DFT results

At the DFT (r2SCAN) level, HfAl4 [Cmcm] (no spin) shows a formation energy of -0.31 eV/atom.
At the r2SCAN+rVV10 level, TaNF2 [Imma] shows a formation energy of -2.54 eV/atom.
At the r2SCAN+U level, Li8Mn3Sn4O15 [No. 12] shows a formation energy of -2.08 eV/atom.
According to DFT (r2SCAN), TlMgGaF6 [No. 74] has a formation energy of -3.04 eV/atom.
According to r2SCAN+U+rVV10, NiCo2SnO6 [No. 7] has a formation energy of -1.34 eV/atom.
According to r2SCAN+U, Ni7Mn23O40 [No. 2] has a formation energy of -1.87 eV/atom.
At the r2SCAN+U level, CuMn(CO3)2 [No. 13] shows a formation energy of -1.55 eV/atom.
At the r2SCAN+rVV10 level, WSe3 [No. 1] shows a formation energy of -0.44 eV/atom.
According to r2SCAN+rVV10, Cr2Sn2S5 [No. 7] has a formation energy of -0.78 eV/atom.
At the DFT (r2SCAN) level, Ti2TaC [No. 11] (spin-paired calculation) shows a formation energy of -0.51 eV/atom.
According to r2SCAN+rVV10, Lu2HgSiO6 [No. 2] has a formation energy of -3.00 eV/atom.
According to r2SCAN+U, Ag2HfVO5 [Pna21] has a formation energy of -2.11 eV/atom.
At the DFT (r2SCAN) level, Hf3CdB4 [No. 166] shows a formation energy of -0.81 eV/atom.
At the DFT (r2SCAN) level, Sc3MgSi [No. 129] shows a formation energy of -0.37 eV/atom.
At the r2SCAN+U level, HfMoO4 [No. 123] shows a formation energy of -2.92 eV/atom.
According to DFT (r2SCAN), Sc4B3Bi [No. 143] has a formation energy of -0.66 eV/atom.
According to r2SCAN+rVV10, AlTiS3 [P2/c] has a formation energy of -1.38 eV/atom.
At the r2SCAN+rVV10 level, Ag2Pb2O3 [No. 139] shows a formation energy of -0.68 eV/atom.
According to r2SCAN+U+rVV10, NiMn2O6 [No. 162] has a formation energy of -1.39 eV/atom.
According to DFT (r2SCAN), Ca3SiSe5 [Pmn21] has a formation energy of -1.65 eV/atom.
At the DFT (r2SCAN) level, Ta2Au2Ge [No. 11] shows a formation energy of -0.19 eV/atom.
According to DFT (r2SCAN), cubic perovskite SrHfO3 has a formation energy of -3.61 eV/atom. Experiment gives SrHfO3 (Pnma) a formation enthalpy of -1784 kJ/mol (298 K, Kubaschewski's thermochemical tables).
At the DFT (r2SCAN) level, Zr2Nb2Al3 [No. 191] shows a formation energy of -0.48 eV/atom.
At the DFT (r2SCAN) level, GaGe3N5 [No. 12] shows a formation energy of -0.20 eV/atom.
According to hybrid DFT (HSE06), KFeO2 [No. 122] has a formation energy of -1.78 eV/atom. As measured, KFeO2 (Pbca) has a formation enthalpy of -691 kJ/mol (298 K, thermochemical tables).
According to r2SCAN+rVV10, CsCl-type SrTe has a formation energy of -1.79 eV/atom.
At the DFT (r2SCAN) level, BaIn2ZrSe6 [No. 5] shows a formation energy of -1.33 eV/atom.
According to DFT (r2SCAN), VMo2Cr [No. 53] has a formation energy of 0.23 eV/atom.
According to DFT (r2SCAN), theta-Al2O3 (spin-paired calculation) has a formation energy of -3.29 eV/atom. Experimentally, Al2O3 (α, R-3c) has a formation enthalpy of -1669.8 kJ/mol (298 K).
According to DFT (r2SCAN), LaCr3Sn [No. 11] has a formation energy of -0.29 eV/atom.
At the DFT (r2SCAN) level, Cr2GaGe [No. 139] shows a formation energy of 0.03 eV/atom.
At the DFT (r2SCAN) level, Au2MoO4 [C2/c] shows a formation energy of -1.18 eV/atom.